Computed values

FeMn3Ge2 (Amm2, #38) / r²SCAN+rVV10 / largest atom-resolved magnetic moment: 3.58 μB / saturation magnetisation μ_0M_s: 0.00 T / abs(P(EF)): 0.00 % / min(E_non-FM) − EFM: -28 meV per magnetic atom
AuKTe (P63/mmc, #194) / r²SCAN+rVV10 / calculated density: 6.63 g cm⁻³ / energy relative to the most stable decomposition products: -50 meV atom⁻¹ / cohesive energy: 3.12 eV atom⁻¹ / Fermi-level density of states: 0.02 per eV per atom
NdK2P5O15 (Cc, #9) / r2SCAN meta-GGA / heat of formation: -2.6 eV atom⁻¹
NbEuLaSrO6 (P-1, #2) / HSE06 hybrid DFT (remark: with a line 90% as strong at 151 cm⁻¹) / wavenumber of the most intense infrared band calculated with HSE06: 308 cm^-1
Hf3CeO8 (P1, #1) / HSE06 hybrid DFT / calculated smallest valence-to-conduction band separation at the same k-point: 3.73 eV / bandgap calculated with spin–orbit coupling (SOC): 3.54 eV
GaCl2 (Pnna, #52) / G0W0@r²SCAN / onset energy of fast electron-initiated impact ionization (G0W0): 8.65 eV / calculated G₀W₀ bandgap Eg entering the impact ionisation rates: 7.00 eV / onset of fast hole impact ionization (II) in one-shot GW: 13.2 eV / G_0W_0 lifetime τe at E − E_CBM = 15 eV: 1.04 fs
Ca3Li4Si2N6 (C2/m, #12) / HSE06 hybrid DFT / calculated smallest valence-to-conduction band separation at the same k-point: 3.60 eV
wurtzite MgTe (P63mc, #186) / HSE06 hybrid DFT (remark: without LO-TO splitting) / maximum zone-center phonon frequency (no LO-TO splitting): 263 cm^-1
Sc5SbSe4 (105) surface (Immm, #71) / r2SCAN meta-GGA / E_surf: 0.5 J/m^2
BiAgPd3 (20-1) surface (P21/m, #11) / r²SCAN+rVV10 / E_surf: 1.2 J/m^2
α″-Fe8N / r2SCAN meta-GGA / largest atom-resolved magnetic moment: 3.02 μB / saturation magnetisation μ_0M_s: 2.43 T / abs(P(EF)): 39 % [measured: ordered moment 2.8 μB (α'', powder, for Fe, 298 K, average over Fe sites, approximate, neutron diffraction), saturation magnetisation 2.3 T (α'', 4.2 K)]
ZnGeTeO6 (P312), (0001) surface / r2SCAN meta-GGA (remark: may be polar) / E_surf: 1.8 J/m^2
NiGeO3 (R3c, #161) / r²SCAN+U / largest atom-resolved magnetic moment: 1.68 μB / saturation magnetisation μ_0M_s: 0.00 T / min(E_non-FM) − EFM: -2 meV per magnetic atom
Zn4B6O13 (111) surface (I-43m, #217) / r²SCAN+rVV10 (remark: may be polar) / E_surf: 1.5 J/m^2
GaSiO3 (P-31m, #162) / PBEsol, with the gap widened to HSE06's / ε∞ (scissor-corrected to the HSE06 gap): 3.2 / static dielectric constant ε0 with a scissor correction to the HSE06 gap: 8.2
K4TeO5 (110) surface (I4, #79) / r2SCAN meta-GGA / IP: 3.2 eV
Ba3CoO5 (I4/mcm) / r2SCAN meta-GGA / mean atomic volume: 17 Å³/atom
Ga2GeS (I-42d, #122) / r2SCAN meta-GGA / optical dielectric constant calculated with r2SCAN: 11.28
Zn4Co (I4/m, #87) / r2SCAN meta-GGA / shear elastic modulus: 53 GPa / Young's modulus (Y): 138 GPa
B-site ordered inverse spinel Fe2NiO4 (P4122, #91), temperature: 300, grain: 20 / Boltzmann equation in the hybrid HSE06 (remark: without scattering by spins) / orientationally averaged κph at T = 300 K from the BTE with HSE06 force constants: 25.18 W/m-K / smallest principal value of the HSE06 BTE lattice thermal conductivity tensor at 300 K: 24.63 W/m-K / ratio of largest to smallest principal lattice thermal conductivity at 300 K from the phonon Boltzmann equation at the HSE06 level: 1.07 / κl,avg (HSE06, T = 300 K, grain size 20 nm): 4.97 W/m-K [measured: Fe2NiO4 (Fd-3m): thermal conductivity 12.3 W/(m K) (polycrystal, 93.3% dense, 300 K, laser flash diffusivity)]
In2Ba4Te2Se5 (P4/mbm, #127) / r2SCAN meta-GGA / heat of formation: -1.7 eV atom⁻¹
Sc3AsTe3 (P21/m, #11), temperature: 300 / Boltzmann equation in PET-MAD, on a structure that the potential relaxed and DFT didn't (remark: without scattering by electrons) / direction-averaged lattice thermal conductivity at 300 K from the phonon BTE with a machine-learning interatomic potential: 3.71 W/m-K / maximum directional lattice thermal conductivity κ_lat at T = 300 K (BTE with MLIP force constants): 5.18 W/m-K / κL along the lowest-κ direction at 300 K (MLIP, BTE): 2.59 W/m-K / κL,max/κL,min at 300 K (MLIP, BTE): 2.00 / κL,avg (300 K, isotopically pure, BTE, MLIP): 3.78 W/m-K / 300 K lattice thermal conductivity (LTC) along a from the Peierls–Boltzmann equation using a machine-learned potential: 2.68 W/m-K
D022 TaAl3 (I4/mmm) / Meep, on r²SCAN / wire-grid polarisation extinction ratio for 365 nm light: 42.5 dB / wire-grid polarizer transmittance at 365 nm: 65 %
Sn2GaY5 (I4/mcm, #140) / r2SCAN meta-GGA / shear elastic modulus: 34 GPa / Young's modulus (Y): 86 GPa
Ir4Fe (I4/m, #87) / phonons alone in PBEsol, with the spins held in order, at 300 K / mean free path of conduction electrons at 300 K limited by lattice vibrations alone: 4.0 nm / electron-phonon resistivity ρe-ph at T = 300 K: 28.49 μΩ-cm [measured: Ir4Fe (alloy, Fm-3m): resistivity 21.2 μΩ cm (295 K, dc four-probe)]
HgMgTeSe (R3m, #160) / strained cells' levels (r²SCAN, without spin-orbit coupling) / hole deformation potential Ξh: 2.3 eV
ZrTeS (P-3m1, #164) / rev-vdW-DF2 / magnetic moment: 0.0 μB/atom
AcN (P63mc) / r²SCAN+rVV10 / calculated density: 8.12 g cm⁻³ / energy relative to the most stable decomposition products: 29 meV atom⁻¹ / cohesive energy: 5.64 eV atom⁻¹
La2Pd5Ga3 (Ibam) / r2SCAN meta-GGA / heat of formation: -0.8 eV atom⁻¹
CoCuAg2O4 (P2/m, #10), nonmagnetic calculation / r2SCAN meta-GGA / mean atomic volume: 11 Å³/atom
SnIn2ZnO6 (Ibca, #73), temperature: 300 / Boltzmann equation in the hybrid HSE06 / orientationally averaged κph at T = 300 K from the BTE with HSE06 force constants: 5.14 W/m-K / κL along the lowest-κL direction (HSE06, 300 K): 5.06 W/m-K / ratio of largest to smallest principal lattice thermal conductivity at 300 K from the phonon Boltzmann equation at the HSE06 level: 1.04 / HSE06-BTE average phonon linewidth normalized by frequency at 300 K: 3.07 % / coherence fraction κC/κL at 300 K (HSE06, BTE): 16.21 %
AgGe2Te3 (P-1, #2), temperature: 300 / Boltzmann equation in r²SCAN+rVV10 / mean relative phonon linewidth at 300 K (dispersion-corrected r2SCAN): 19.8 %